Simulation summary

Compound & Space group & Functional & Formation energy from the elements [eV atom⁻¹] & expt. \\
\hline
TaCrSi2 & Pbam & r²SCAN & -0.37 & - \\
Ba2N2At & C2/c & r²SCAN+rVV10 & -1.16 & - \\
Sc4Ga2CN & P-3m1 & r²SCAN & -0.98 & - \\
Pd$_{5}$Sn$_{7}$ & I4mm & r²SCAN & -0.37 & - \\
Mg$_{14}$ZrCu & Amm2 & r²SCAN & 0.04 & - \\
Ac$_{4}$RhPtBr$_{2}$ & P2/m & r²SCAN+rVV10 & -1.39 & - \\
Na$_{3}$Tl$_{2}$NiO$_{6}$ & C2/m & r²SCAN+U & -1.26 & - \\
ZrMoZn & R$\bar{3}$m & r²SCAN & -0.17 & - \\
C$_{14}$H$_{12}$O$_{4}$S & Cc & r²SCAN+rVV10 & -0.19 & - \\
PdRuCl$_{6}$ & C2/m & r²SCAN+rVV10 & -0.74 & - \\
CsNpVO6 & Imma & r²SCAN & -2.67 & - \\
LaZn & Pnma & r²SCAN & -0.30 & LaZn (Pm-3m): formation enthalpy = -60 kJ/mol (give or take 0.053, at 298 K, by solution calorimetry in tin) \\
Tl$_{3}$Mn$_{2}$CrS$_{6}$ & C2/m & r²SCAN & -0.76 & - \\
YbPS3 & P21/c & r²SCAN & -1.22 & - \\
FrH$_{2}$PO$_{2}$ & Pnma & r²SCAN & -1.41 & - \\
Na2ZnGaF8 & Cmmm & r²SCAN & -2.61 & - \\
BaMg$_{2}$Al$_{2}$ & I4/mmm & r²SCAN & -0.17 & - \\
Y$_{3}$Cu$_{4}$Zn$_{4}$ & Immm & r²SCAN & -0.30 & - \\
ZnMo$_{2}$O$_{4}$ & Fd$\bar{3}$m & r²SCAN+U & -1.88 & - \\
YGaF$_{6}$ & C2/m & r²SCAN+rVV10 & -3.62 & - \\
SrCuAu$_{4}$Zn$_{2}$ & R$\bar{3}$m & r²SCAN & -0.35 & - \\
Co3TiO8 & P63mc & r²SCAN+U & -1.41 & - \\
Mn2ZnC & P63/mmc & r²SCAN & -0.08 & - \\
CsKSiTe$_{2}$S & P$\bar{1}$ & r²SCAN+rVV10 & -0.98 & - \\